Calculated properties

| Compound | Method | Remark | Average volume per atom [Å³/atom] | observed |
|---|---|---|---|---|
| hcp cobalt | DFT-HSE06 | doubtful: it relaxed to a cell whose proportions differ from the given one's by over 8% | 12.0 | volume 11.08 Å³/atom (diffraction) |